Computed values

TiNiSi-type SnPtLa in Pnma / PBEsol / average volume per atom: 23 Å3/atom; vs measured: volume 23.63 Å³/atom (diffraction)
CoHo₂C in P6₃/mmc / r²SCAN / average volume per atom: 19 Å3/atom
ScB4 in P4/mbm / r²SCAN / average volume per atom: 9 Å3/atom
Mg15SnGe8Si8N32 in P1 / r2SCANh / average volume per atom: 11 Å3/atom